Calculated properties

| Crystal | experiment | Method | Average volume per atom [Å³ per atom] |
|---|---|---|---|
| inverse Heusler Fe2CoGa | Fe2CoGa (Fm-3m): volume 11.99 Å³/atom (diffraction) | revTPSS | 11.2 |